According to PBE0, Mn3Ta2O8 (space group I4_1/a, #88) has a volume of 12 Å³/atom. When Mn3Ta2O8 (I41/a) is measured, the volume is 11.81 Å³/atom (100 K, diffraction).
At the PET-OMATPES (a learned potential that was trained on r2SCAN), at its own relaxed structure and not DFT's level, FeAl2O4 spinel shows a volume of 10 Å³/atom. When it is measured, the volume is 9.69 Å³/atom (diffraction).